With r²SCAN+D3(BJ), we obtain for Ge₂Sn₃S₂Se₈ in P3m1 a computed Eg (direct) of 0.696 eV.
Calculations on Sr₂AsCl in R3̄m with BEEF-vdW yield a computed Eg (direct) of 1.440 eV.
With HSE, we obtain for NaClF in I4/mmm a computed Eg (direct) of 3.856 eV.
With SCC-DFTB (tight binding), we obtain for open-framework Si (Si24) in Cmcm (+3.38% shear strain between [010] and [100]) a computed Eg (direct) of 1.506 eV. Experimentally, unstrained Si (Cmcm) has a smallest direct gap of 1.51 eV (single crystal, optical absorption).
With PBEsol+SOC, we obtain for KIBr2 in R-3m a computed Eg (direct) of 1.691 eV.
With HSE06+D3(BJ), we obtain for C5H3Cl2HgI2Bi in C2/c a computed Eg (direct) of 2.408 eV.
With DD-r²SCANH, we obtain for C26H26S2 in P-1 (at 3 GPa) a computed Eg (direct) of 3.628 eV.
With HSE, we obtain for Ga₂AgPSe₂ in I4̄m2 (+1% biaxial strain in the (001) plane, other dimensions held) a computed Eg (direct) of 1.230 eV, an energy difference ΔE with respect to the unstrained lattice of 1.888 meV atom⁻¹ and a half-trace of the in-plane stress tensor (compression negative) of 1.351 GPa.
With HSE, we obtain for Cd₃SeTe₂ in I4̄m2 (on the lattice of Hg3SeTe2) a computed Eg (direct) of 1.399 eV.
Calculations on C16H8N2 in P-1 with LDA yield a computed Eg (direct) of 1.568 eV.
With HSE06+D3, we obtain for C₁₂H₈O₂S in C2/c a computed Eg (direct) of 3.841 eV.
Calculations on Ba₄PI₅ in Immm with GGA-PBEsol yield a computed Eg (direct) of 1.435 eV.
With rev-vdW-DF2, we obtain for sulfurous anhydride in Aea2 (at 3 GPa) a computed Eg (direct) of 2.963 eV.
Calculations on KLaTi2O6 in Amm2 (started as Amm2) with LDA+U yield a computed Eg (direct) of 2.325 eV.
With HSE, we obtain for VNa₂AgSe₄ in I4̄2m (on the lattice of KNa2VSe4) a computed Eg (direct) of 1.263 eV and an orientationally averaged effective hole mass (harmonic average) of 0.889 m_0.
Calculations on VTlBa₂O₆ in R3̄ with HSE (remark: doubtful) yield a computed Eg (direct) of 2.780 eV and an orientationally averaged effective hole mass (harmonic average) of 0.708 m_0.